DFT-r2SCAN run on orthorhombic intermetallic Ba₆AgAu₅ [#71] finished: mean atomic volume = 32.0 A^3/atom
r2SCAN+rVV10 run on monoclinic thallium plutonium telluride (Tl₂PuTe₃) [#12] finished: mean atomic volume = 35.1 A^3/atom
r2SCAN+U run on cubic potassium magnesium plutonium oxide (K₄MgPu₃O₁₂) [#229] finished: mean atomic volume = 14.7 A^3/atom
DFT-r2SCAN run on tetragonal magnesium cobalt silicide (MgCoSi) [#129] finished: mean atomic volume = 14.4 A^3/atom
DFT-r2SCAN run on tetragonal intermetallic Nb₂Ir₂Au [#127] finished: mean atomic volume = 16.9 A^3/atom
DFT-r2SCAN run on tetragonal yttrium magnesium zirconium oxide (Y₂MgZrO) [#123] finished: mean atomic volume = 21.0 A^3/atom
r2SCAN+rVV10 run on hexagonal barium silver arsenide (BaAgAs) [#187] finished: mean atomic volume = 27.4 A^3/atom [observed: BaAgAs (P63/mmc): volume 27.32 Å³/atom (diffraction)]
DFT-r2SCAN run on Al2O3 [P1] finished: mean atomic volume = 9.7 A^3/atom [observed: Al2O3 (R-3c): volume 8.50 Å³/atom (diffraction)]
DFT-r2SCAN run on orthorhombic intermetallic ScMn₆Al₆ [#44] finished: mean atomic volume = 15.1 A^3/atom
DFT-r2SCAN run on monoclinic intermetallic La₃IrPt [#12] finished: mean atomic volume = 31.1 A^3/atom
DFT-r2SCAN run on orthorhombic yttrium nickel germanide (Y₆Ni₂Ge) [#71] finished: mean atomic volume = 24.8 A^3/atom
DFT-r2SCAN run on Cm(HF)(BF4)2F [P21/m] finished: mean atomic volume = 12.0 A^3/atom